Os2Er in Fd-3m by PBEsol+U => cell volume per atom 17.3 A^3/atom
weberite-type CrNiNa2F7, (001)-plane biaxial strain: -1% by r²SCAN => cell volume per atom 12.1 A^3/atom; vs measured: unstrained CrNiNa2F7 (Imma): volume 12.37 Å³/atom (diffraction)
Sn3Mn2La9 in P-3m1 by r²SCAN => cell volume per atom 30.3 A^3/atom
C10H14O4Pt in P-1, at 2 GPa by r2SCAN+D3(BJ)-ATM+SOC => cell volume per atom 8.2 A^3/atom; vs measured: C10H14O4Pt (P-1) at ambient pressure: volume 9.54 Å³/atom (200 K, diffraction)
C6H6In2Cl2Se4 in P-1, at 1 GPa by r2SCAN+D3(BJ) => cell volume per atom 16.6 A^3/atom
Cu2HgSnS4 in I-42m, at 6 GPa by PET-OMAD-S (machine-learned potential) => cell volume per atom 19.4 A^3/atom
gamma-Ni2SiO4, (001)-plane biaxial strain: +3% by GGA-PBEsol => cell volume per atom 9.5 A^3/atom; vs measured: unstrained Ni2SiO4 (Fd-3m): volume 9.30 Å³/atom (296 K, diffraction)
CoMn2S2O4 in Cm by rVV10 => cell volume per atom 13.1 A^3/atom
Rh2CuAl3 in P4/mmm by vdW-DF3-opt1 => cell volume per atom 13.1 A^3/atom
NiPt2Ta in I4/mmm, [001] axis strained uniaxially by +2% by EAM (force field) (remark: doubtful: it relaxed to a cell whose proportions differ from the given one's by over 8%) => cell volume per atom 14.5 A^3/atom
Zr2WNbS8 in P3m1, at 1.5 GPa by HSE06+D3(BJ) => cell volume per atom 18.7 A^3/atom
Zn5HgS5Se in P3m1, [0001] axis strained uniaxially by -2.4% by Stillinger-Weber (force field) => cell volume per atom 21.0 A^3/atom
Pt4PdNi7 in P-1 by GGA-PBEsol => cell volume per atom 12.4 A^3/atom
Cd2Ge3O8 in C2/m, -2.4% uniaxial strain along [100] by CHGNet 0.3.0 (machine-learned potential) => cell volume per atom 11.8 A^3/atom
cubic HfPbO3 by r²SCAN => cell volume per atom 14.0 A^3/atom; vs measured: HfPbO3 (Pbam): volume 14.12 Å³/atom (diffraction)
WO3 in Pm-3m, at 5 GPa by r²SCAN => cell volume per atom 13.5 A^3/atom; vs measured: WO3 (P21/c) at ambient pressure: volume 13.22 Å³/atom (diffraction)
Zr5O8 in R-3m by vdW-DF3-opt2 => cell volume per atom 13.3 A^3/atom
C10H24N2O4 in C2/m by rVV10 => cell volume per atom 8.5 A^3/atom; vs measured: volume 9.15 Å³/atom (298 K, diffraction)
Ni3CoNb4Si4 in Pm by r²SCAN => cell volume per atom 13.3 A^3/atom
Co2PdFe2Mn in P4mm by HSEsol => cell volume per atom 12.6 A^3/atom
ZrNbC2 in P-3m1 by r2SCAN+SOC => cell volume per atom 12.1 A^3/atom
PdRu6Sn4 in P3m1 by MACE-MPA-0 (machine-learned potential) => cell volume per atom 17.2 A^3/atom
LaYAl2 in Fm-3m by MS0 => cell volume per atom 25.0 A^3/atom
GaAl3Ru4Mn4Nb4 in P-43m by GGA-PBEsol => cell volume per atom 13.8 A^3/atom